Computed values

According to TASK, Fe$_7$Pt$_2$Co$_5$ (P4/mmm, no. 123) has an average DOS within approximately ±0.4 eV of the Fermi level of 0.436 states/eV per atom, a spin polarisation in the vicinity of the Fermi level of -46.09 % and a maximum local spin moment of 3.228 μB. At the TPSS level, Sr$_2$AuGa (R3m, no. 160) shows an average DOS within approximately ±0.2 eV of the Fermi level of 0.771 states/eV per atom and an average electron speed at the Fermi level of 3.574 10⁵ m/s. At the r2SCAN+rVV10 level, La4Ni6Au2SiGe7 (I-42m) (+2% biaxial strain in the (001) plane) shows a volume of 18 A^3/atom. At the GW (G₀W₀@r2SCAN) level, TeAsI (P21/m) (+2.4% biaxial strain in the (100) plane) shows a calculated energy gap of 1.4 eV. According to PET-OMAD-S (machine-learned potential), YSc$_3$In$_2$N$_6$ (Amm2, no. 38) has an enthalpy of formation of -1.2 eV per atom. According to HISS, C$_2$N$_2$S$_2$Se (Pnma, no. 62) (biaxial ε$_∥$ = +3.6%, (001) plane) has a conduction-band effective mass of 0.82 m_0. At the DFT-PBEsol level, ScTa2Ga4 (I4/mmm) (remark: without LO-TO splitting) shows a highest Γ-point phonon frequency of 278 cm⁻¹. At the DFT-PBEsol level, ZnSiCl6 (R-3) shows a hole eff. mass (directional harmonic avg.) of 1.367 m_0. According to DFT-PBEsol, Na$_2$Li$_2$TaO$_4$ (C2/m, no. 12) has an enthalpy of formation of -2.1 eV per atom. At the DFT-HSE06 level, Au$_5$Zn$_3$ (P4/mmm, no. 123) shows a volume of 16 A^3/atom. According to BLYP, LiHfPd$_2$ (Fm$\bar{3}$m, no. 225) (keeping the MgHfPd$_2$ lattice) has an average DOS within approximately ±0.2 eV of the Fermi level of 0.636 states/eV per atom, an average electron speed at the Fermi level of 5.443 10⁵ m/s, a Voigt–Reuss–Hill shear modulus of 20.57 GPa, a VRH Young's modulus of 57.15 GPa, an elastic modulus C$_{11}$ of 111.5 GPa and an elastic modulus C$_{12}$ of 72.89 GPa. At the DFT-HSE06 level, CoNi (Pmma, no. 51) (pressure: 20 GPa) shows a volume of 10 A^3/atom. At the DFT-HSE06 level, CoAg (R$\bar{3}$m, no. 166) (pressure: 8 GPa) shows a calculated energy gap of 0.0 eV. At the DFT-r2SCAN level, MgBi$_2$O$_6$ (C2/m, no. 12) shows an onset energy of strong light absorption (abs. coeff. 10/μm) of 1.994 eV, a reflectance at 589 nm of 20.36 %, a 589 nm extinction coefficient of 0.524 and a real refractive index (193 nm) of 1.808. According to MS0, Nb3CrAl2C2 (P3m1) has an enthalpy of formation of -0.4 eV per atom. According to DFT-r2SCAN, RbCuInF6 (P312) has a ρ of 3.970 g/cm³, an average nearest-neighbor distance of 2.124 Å, a cell parameter a of 5.503 Å, a lattice parameter c of 6.026 Å and a mean In-site bond distance (CN = 6) of 2.092 Å. According to DFT-r2SCAN, Y$_3$PdNiCuGa$_3$ (P$\bar{6}$, no. 174) has a volume of 19 A^3/atom. At the DFT-r2SCAN level, ScIn$_2$Te$_4$ (Imma, no. 74) shows a volume of 34 A^3/atom. According to DFT-HSE06, Fe6BP2 (P-62m) (spins ferromagnetic) has an average DOS within approximately ±0.2 eV of the Fermi level of 0.225 states/eV per atom, a spin polarisation in the vicinity of the Fermi level of -24.22 % and a maximum local spin moment of 2.875 μB. At the SOGGA level, PbSn$_2$HgTe$_4$ (Imma, no. 74) (Imma chemical order, 62% hetero-pairs) (remark: doubtful: it includes the strain energy of another functional's geometry) shows an enthalpy of formation of -0.2 eV per atom. According to DFT-HSE06, Fe$_6$InSb (P4/mmm, no. 123) has an average DOS within approximately ±0.2 eV of the Fermi level of 0.334 states/eV per atom, a spin polarisation in the vicinity of the Fermi level of -30.87 % and a maximum local spin moment of 3.097 μB. At the MACE-MPA-0 (machine-learned potential) level, TiNb3W3Al (R3) (+1.5% uniaxial strain along [11-20]) shows an elastic strain energy of 1.750 meV atom⁻¹ and a uniaxial stress σ (positive in tension) of 2.247 GPa. According to DFT-r2SCAN, MoCu2B4 (Immm) (+2.25% uniaxial strain along [010], other dimensions held) has an average DOS within approximately ±0.2 eV of the Fermi level of 0.553 states/eV per atom, an elastic strain energy of 4.496 meV atom⁻¹ and a uniaxial stress σ (positive in tension) of 7.221 GPa. According to DFT-r2SCAN, ScMnO$_3$ (P2$_1$/c, no. 14) (remark: not the ground state) has a cell parameter a of 5.045 Å, a cell parameter along the b axis of 5.393 Å, a lattice parameter c of 8.922 Å, a ρ of 4.709 g/cm³, an average nearest-neighbor distance of 1.947 Å and a β (conventional cell) of 120.8 deg. When it is measured, a = 5.053 Å (293 K, on the paper's own axes). When ScMnO3 (P63cm) is measured, the density is 4350 kg/m³. At the DFT-PBEsol level, Y$_3$PtLi$_2$ (P$\bar{3}$m1, no. 164) (keeping the Y$_3$PtZn$_2$ lattice) shows a calculated energy gap of 0.0 eV. At the v2-sregTM level, MgVN$_2$ (R$\bar{3}$m, no. 166) (in the ferromagnetic phase) shows an average DOS within approximately ±0.4 eV of the Fermi level of 0.357 states/eV per atom, a spin polarisation in the vicinity of the Fermi level of 37.32 % and a maximum local spin moment of 0.724 μB. At the DFT-PBEsol level, Ba$_2$BiTaO$_6$ (R$\bar{3}$, no. 148) (pressure: 9 GPa) shows a lowest zone-center optical phonon frequency (negative if imaginary) of 30.68 cm⁻¹, a direction-averaged optical dielectric constant of 5.739, an orientationally averaged refractive index in the long-wavelength limit of 2.396 and a birefringence (n$_e$ − n$_o$) of -0.032. At the PET-OMat-S (machine-learned potential) level, EuFe5 (P6/mmm) (remark: without LO-TO splitting) shows a highest Γ-point phonon frequency of 279 cm⁻¹. According to DFT-r2SCAN, ScGa2AlN4 (Pm) (+4.5% shear strain between [100] and [010]) has an average nearest-neighbor distance of 1.930 Å, a minimum distance from Sc to its nearest neighbors of 2.024 Å and a first-shell Sc bond distance (max.) of 2.141 Å. According to B3LYP, Ag$_2$CaSiS$_4$ (Pmn2$_1$, no. 31) (biaxial ε$_∥$ = +3%, (001) plane) has an onset energy of strong light absorption (abs. coeff. 10/μm) of 4.334 eV, a reflectance at 589 nm of 15.37 %, a real refractive index (589 nm) of 2.290, a 589 nm extinction coefficient of 0.000, a real refractive index (193 nm) of 2.322 and a 193 nm extinction coefficient of 1.365. At the DFT-r2SCAN level, Ta$_2$Re (I4/mmm, no. 139) shows an average DOS within approximately ±0.2 eV of the Fermi level of 0.333 states/eV per atom, an average electron speed at the Fermi level of 7.641 10⁵ m/s, a Voigt–Reuss–Hill shear modulus of 136.2 GPa, a VRH Young's modulus of 348.2 GPa, an elastic modulus C$_{11}$ of 470.9 GPa and an elastic modulus C$_{12}$ of 159.9 GPa. At the r2SCAN+D3(BJ) level, NbPt4Se8Te2 (P3m1) shows an elastic modulus C$_{33}$ of 25.77 GPa, an elastic modulus C$_{44}$ of 19.52 GPa and a Poisson's ratio ν$_H$ in the Hill approximation of 0.241.